We ran N12 on lime (CaO) (+1.6% biaxial strain in the (111) plane, other dimensions held) (remark: without LO-TO splitting) and found that its top zone-centre optical mode is 242 cm^-1. In experiments on unstrained CaO (Fm-3m), the highest zone-centre phonon is 311 cm⁻¹.
We ran r2SCAN on Al5P2As2Bi (R3m) (-1.5% biaxial strain in the (0001) plane) (remark: without LO-TO splitting) and found that its top zone-centre optical mode is 443 cm^-1.
We ran r²SCAN+D3(BJ) on LuBrI2 (P21/m) (remark: without LO-TO splitting) and found that its top zone-centre optical mode is 164 cm^-1.
When In6NP4As (R3) (-2% biaxial strain in the (0001) plane) is calculated with r2SCAN (remark: without LO-TO splitting), the top zone-centre optical mode is 481 cm^-1.
We ran optB88-vdW on Ni3SnN (Pm-3m) (-1.5% biaxial strain in the (111) plane) (remark: without LO-TO splitting) and found that its top zone-centre optical mode is 490 cm^-1.
When Li3NbS3Te (R3m) is calculated with PBEsol (remark: without LO-TO splitting), the top zone-centre optical mode is 475 cm^-1.
When MnAg2 (P4/nmm) is calculated with PBEsol (remark: not the ground state; without LO-TO splitting), the top zone-centre optical mode is 270 cm^-1.
We ran PET-OMat-S (machine-learned potential) on Sr2CaIn3Bi6 (C2/m) (remark: without LO-TO splitting) and found that its top zone-centre optical mode is 148 cm^-1.
We ran HSE06 on Ta4NiCo (I422) (+1.5% uniaxial strain along [001]) (remark: without LO-TO splitting) and found that its top zone-centre optical mode is 323 cm^-1.
We ran rev-vdW-DF2 on Li4SrSb2 (R-3m) (remark: without LO-TO splitting) and found that its top zone-centre optical mode is 388 cm^-1.
We ran PBEsol on Ba4MgSn (P4/mmm) (remark: without LO-TO splitting) and found that its top zone-centre optical mode is 164 cm^-1.
When SrAgSb (P-6m2) is calculated with LDA (remark: without LO-TO splitting), the top zone-centre optical mode is 189 cm^-1.
When Ta2AsP (R3m) is calculated with PBEsol (remark: without LO-TO splitting), the top zone-centre optical mode is 377 cm^-1.
When Sr2PtNi3 (R-3m) is calculated with HSE06 (remark: without LO-TO splitting), the top zone-centre optical mode is 188 cm^-1.
We ran r2SCAN on Fe3Ga (Immm) (+2% uniaxial strain along [010], other dimensions held) (remark: without LO-TO splitting) and found that its top zone-centre optical mode is 287 cm^-1.
When NiCoO2 (R-3m) (+3.6% biaxial strain in the (0001) plane) is calculated with HISS (remark: without LO-TO splitting), the top zone-centre optical mode is 800 cm^-1.